Calculated properties

Task: estimate the r2SCAN+rVV10 result for the (100) surface of beta-tungsten carbide.
Answer: electron work function 4.52 eV
As measured, WC (P-6m2) has a work function of 3.6 eV (298 K).

Task: estimate the HSE06, with the vacuum from r2SCAN+rVV10 result for the (110) surface of Li2OsO5 (I4mm).
Answer: IP_HSE06 7.92 eV and depth of the HSE06 conduction band edge below the vacuum level at the most stable surface 5.55 eV

Q: What does r2SCAN+rVV10 give for ThAlCN (Cmcm)?
A: The atomic volume is 13.8 Å^3/atom.

Task: estimate the HSE06 result for hexagonal GaTe (P63/mmc).
Answer: calculated min. direct gap 1.49 eV
Experimentally, GaTe (P63/mmc) has a smallest direct gap of 1.45 eV (film, optical transmission).

Task: estimate the r2SCAN result for Rh3PbGe2 (P6/mmm).
Answer: atomic volume 17.6 Å^3/atom

Q: What does r2SCAN+D4 give for Zr2BBr2 (R-3m)?
A: The sliding barrier ΔE_slide is 0.79 meV Å⁻² and the sliding energy barrier (higher value if there are two interlayer gaps) is 0.79 meV Å⁻².

Task: estimate the r2SCAN result for Ru2FeSn (Fm-3m).
Answer: lowest E_f (antisite pair) 1.09 eV

Task: estimate the r2SCAN result for Y2ThGe2 (P4/mbm).
Answer: atomic volume 25.5 Å^3/atom